{"compound": "Ba4Ca2SnGeTe8", "space_group": "C2/m", "system": "+3% shear strain between [001] and [010]", "method": "r2SCAN meta-GGA", "remark": "doubtful", "directionally averaged hole effective mass (harmonic mean) [m₀]": 0.834}
{"compound": "tetragonal Co2CuAl3", "space_group": "P4/mmm", "method": "AM05", "V/N [Å³ per atom]": 11.8}
{"compound": "cubic Sc2Ni6B", "space_group": "Fm-3m", "method": "r2SCAN meta-GGA", "calculated energy gap [eV]": 0.00}
{"compound": "nickeline (NiAs)", "space_group": "P63/mmc", "lab value": "volume = 14.07 Å³/atom (diffraction)", "method": "DFT-LDA", "V/N [Å³ per atom]": 13.5}